| crystal | symmetry | system | method | remark | result | observed |
|---|---|---|---|---|---|---|
| high quartz (silica) | - | - | PBE+D3 | - | theoretical energy gap 5.56 eV | SiO2 (phase not stated): band gap 9.0 eV (indirect) |
| ordered Ga0.75Al0.25P0.75As0.25 | Cm, monoclinic | +1% equibiaxial strain in (001) | DFT-PBE | - | longest P bond length in the first coordination shell 2.415 Å; relative change in the (001) interplanar spacing -0.685 % | - |
| α-lithium aluminate | R-3m, rhombohedral | - | HSE06@PBE | - | theoretical energy gap 8.32 eV | - |
| S4TaW | P-3m1, trigonal | +1.2% equibiaxial strain in (0001) | PBE+D3(BJ) | - | lattice constant a 3.266 Å; c 24.02 Å; density ρ 7.380 g/cm^3; average nearest-neighbour interatomic distance 2.444 Å; shortest S–neighbor distance in the first coordination shell 2.430 Å; longest S bond length in the first coordination shell 2.461 Å | - |
| B2 PtTi | - | - | EAM (force field) | doubtful: the cell is unstable against strain in DFT | G_VRH 27.62 GPa; E_Hill 78.60 GPa; elastic tensor component C11 173.5 GPa; elastic tensor component C12 167.7 GPa; elastic tensor component C44 78.65 GPa | - |
| CdCl6Ge | - | two-dimensional crystal, at the lattice parameters of CdSiCl6 | MACE-MPA-0 (machine-learned potential) | without LO-TO splitting | highest optical phonon frequency at Γ 304 1/cm | - |
| CoNi3Si8 | Pm-3m | -1.5% biaxial strain in the (001) plane | DFT-PBEsol | - | density ρ 5.035 g/cm^3; average nearest-neighbour interatomic distance 2.298 Å; shortest Ni–neighbor distance in the first coordination shell 2.313 Å; longest Ni bond length in the first coordination shell 2.316 Å; relative change in the (001) interplanar spacing 1.712 % | - |
| O4TiW | Cmmm, orthorhombic | +1% equibiaxial strain in (010) | DFT (r2SCAN) | - | N(EF) 0.636 states/eV per atom | - |
| PdMnSb | I-4m2 | on the lattice of CuMnSb | DFT-PBEsol | - | electronic density of states near the Fermi level (within about 0.4 eV) 0.474 states/eV per atom; maximum spin magnetic moment on a single atom 3.785 μ_B | unstrained PdMnSb (half-Heusler, F-43m): ordered moment 3.95 μB (for Mn, spin moment only, XMCD sum rules) |
| CaPbHf2O6 | P4mm | - | PBE0@PBE | - | theoretical Eg (direct) 5.778 eV | - |
| MnZnTe2 | P-4m2 | -1.5% biaxial strain in the (001) plane | DFT-PBEsol | - | hole effective mass mh* harmonically averaged over directions 0.661 mₑ; maximum spin magnetic moment on a single atom 3.987 μ_B; E_strain 1.872 meV/atom; average in-plane stress (σxx + σyy)/2 (tensile > 0) -0.691 GPa | - |
| AlO6ScY2 | Fm-3m, cubic | at the lattice parameters of Y2FeAlO6 | DFT-PBE | - | theoretical energy gap 2.74 eV | - |
| ordered HfS0.25Se0.25Te1.5 | - | two-dimensional crystal | PBE+D3(BJ) | - | electronic density of states near the Fermi level (within about 0.2 eV) 0.203 states/eV per atom | - |
| CdY | Pm-3m, cubic | at the lattice parameters of YZn | optB88-vdW | without LO-TO splitting | highest optical phonon frequency at Γ 155 1/cm | - |
| STeW | P-3m1, trigonal | - | DFT (LDA) | doubtful: the gap is so narrow that the bands may be crossed or inverted | theoretical energy gap 0.13 eV | - |
| HgPbSeTe | P3m1, trigonal | - | hybrid DFT (HSE06) | doubtful: the gap is so narrow that the bands may be crossed or inverted | theoretical Eg (direct) 0.402 eV | - |
| ZrS2 | P21/c | - | hybrid DFT (HSE06) | - | theoretical energy gap 1.38 eV | ZrS2 (1T, P-3m1): band gap 1.68 eV |
| TiSi4C5 | R3m | +2% biaxial strain in the (0001) plane | GFN1-xTB (tight binding) | - | effective mass of electrons 1.66 mₑ | - |
| BiTaO4 | Cmmm | on the lattice of BiVO4 | DFT (r2SCAN) | - | theoretical Eg (direct) 1.557 eV | unstrained BiTaO4 (P-1): band gap 3.06 eV (powder, UV-vis diffuse reflectance) |
| molybdenum monoarsenide | I4_1md, tetragonal | - | DFT (LDA) | - | elastic tensor component C13 158.7 GPa; elastic tensor component C33 270.4 GPa; elastic tensor component C44 86.25 GPa | - |
| InGaSeTe | R3m | - | PBE+D3(BJ) | - | B0 27 GPa | - |
| ordered Ba0.5Sr0.5Pd2As2 | C2/m, monoclinic | - | DFT-PBEsol | doubtful: it includes the strain energy of another functional's geometry | E_f -0.81 eV/atom | - |
| ordered Mg1.5Cd0.5NI | Cmm2, orthorhombic | - | PET-OMat-S (machine-learned potential) | - | B0 49 GPa | - |
| WMoTe4 | P-6m2 | at 3 GPa | rev-vdW-DF2 | - | lattice constant a 3.488 Å; c 13.60 Å; density ρ 9.159 g/cm^3; average nearest-neighbour interatomic distance 2.719 Å; shortest W–neighbor distance in the first coordination shell 2.722 Å; longest W bond length in the first coordination shell 2.722 Å | - |
| HfNiSi2 | P4/mmm | - | MACE-MPA-0 (machine-learned potential) | - | B0 175 GPa | - |
| Pd3PtSi4 | Amm2, orthorhombic | - | MACE-MPA-0 (machine-learned potential) | - | G_VRH 61.12 GPa; E_Hill 162.8 GPa; Hill-averaged Poisson ratio 0.332; polycrystalline longitudinal elastic wave velocity vl 5.146 km s⁻¹; isotropic aggregate VS 2.581 km s⁻¹; Debye temperature from elastic wave velocities 356.1 K | - |
| CCa3Te | Pm-3m, cubic | - | PET-MAD-S 1.6 (machine-learned potential) | - | wavenumber of the lowest-lying optical phonon at the Brillouin zone centre (negative if imaginary) 87.24 1/cm | - |
| In2S3 | R-3m | -0.75% biaxial strain in the (0001) plane | DFT (LDA) | - | cell volume per atom 21.1 Å^3/atom | unstrained In2S3 (R-3c): volume 21.83 Å³/atom (diffraction) |
| AlC4SiTi6 | P-6m2, hexagonal | - | DFT (r2SCAN) | - | electronic density of states near the Fermi level (within about 0.4 eV) 0.289 states/eV per atom | - |
| Co3Fe | P4/mmm, tetragonal | +2% equibiaxial strain in (100) | AM05 | - | net magnetic moment μ 1.90 Bohr magnetons per atom | - |
| ordered Ba0.5Sr0.5Al4 | Cmmm, orthorhombic | - | DFT-PBEsol | doubtful: it includes the strain energy of another functional's geometry | E_f -0.23 eV/atom | - |
| Nb2Ta3 | I4/mmm | - | DFT (LDA) | - | electronic density of states near the Fermi level (within about 0.2 eV) 1.439 states/eV per atom | - |